Formula, Symmetry, Case, experiment, Method, Remark, Result
lutetium sulfide, #12, -, Lu2S3 (R-3c): band gap = 3.2 eV, hybrid DFT (HSE06), -, calculated electronic band gap 2.7 eV
Sr3PbSe4, Cmmm, -, -, r2SCAN+rVV10, -, mean atomic volume 30 Å³/atom
Al2CdTe4, #7, -, -, r2SCAN+rVV10, -, mean atomic volume 32 Å³/atom
(101)-oriented RhTmGe surface, #62, -, -, DFT (r2SCAN), -, adsorption energy of the undissociated CH4 molecule with the r²SCAN meta-GGA -0.26 eV
TiSnF8, Cmmm, (010) surface, -, "HSE06, as a correction to r2SCAN+rVV10", -, ionization energy (HSE06) 12.32 eV; electron affinity (EA) from the HSE06 hybrid functional 6.37 eV
calcite-type ScBO3, R-3c, "ion: H, by: interstitial, directions: 3", -, "PBEsol (on a learned potential's structures, which DFT didn't relax again where its forces were small, with any size correction from that potential's own relaxations)", here with no correction for the supercell's size, 3D percolation barrier for interstitial H migration 1.09 eV
(130)-oriented Ca4SiS2 surface, #63, -, -, DFT (r2SCAN), -, E_vac − E_VBM 2.9 eV
ordered AcTe0.5Se0.5, #141, -, -, r2SCAN+rVV10, -, specific surface energy of the easiest face in its most favourable termination 0.57 J/m^2; work function of the most stable termination of the lowest-energy surface 2.57 eV
Ta2Sc7CaC6Cl6, #12, -, -, DFT (r2SCAN), -, enthalpy of formation -1.5 eV per atom
Ir3Zr3SiP2, #189, -, -, DFT (r2SCAN), -, modulus of rigidity (G) 100 GPa; Young modulus 263 GPa
Ta4WSe2, I4/mmm, -, -, r2SCAN+D4, -, density 13.57 g/cm3; energy above the convex hull of competing phases 31 meV/atom; N(E_F) 0.58 per eV per atom
HfBe4O6, #121, -, -, hybrid DFT (HSE06), -, calculated minimum direct band gap 4.76 eV; calculated band gap with SOC 4.28 eV
Ir4CdBa3K8O16, #5, -, -, r2SCANh, -, enthalpy of formation -1.6 eV per atom
Ba6Ga10Al2O23(O2), P1, -, -, hybrid DFT (HSE06), -, calculated electronic band gap 5.0 eV
LuZnGaO4, P4122, (210) surface, -, DFT (r2SCAN), -, surface energy γ 1.3 J/m^2
Hg2AgBSe4, #82, -, -, HSE06+D3, -, mean atomic volume 23 Å³/atom
barium metaniobate, #51, -, -, hybrid DFT (HSE06), -, enthalpy of formation -2.9 eV per atom
(11-20)-oriented indium nitride surface, #186, -, -, r2SCAN+rVV10, -, E_vac − E_VBM 5.4 eV
Ti3Ge, Cmcm, (112) surface, -, DFT (r2SCAN), -, surface energy γ 2.0 J/m^2
Al2InScO6, #146, -, -, DD-RSH-CAM with spin-orbit coupling, -, calculated electronic band gap 6.5 eV
ordered Ba0.75Sr0.25SnO3, #47, -, -, r2SCANh, -, mean atomic volume 14 Å³/atom
Nb2PtTe4, C2/m, -, -, DFT (r2SCAN), -, enthalpy of formation -0.4 eV per atom
Ba3PbZrO7, I4mm, -, -, hybrid DFT (HSE06), -, calculated electronic band gap 2.5 eV
K4Li2MgSiAs4, I-42m, -, -, r2SCAN+rVV10, -, calculated electronic band gap 1.0 eV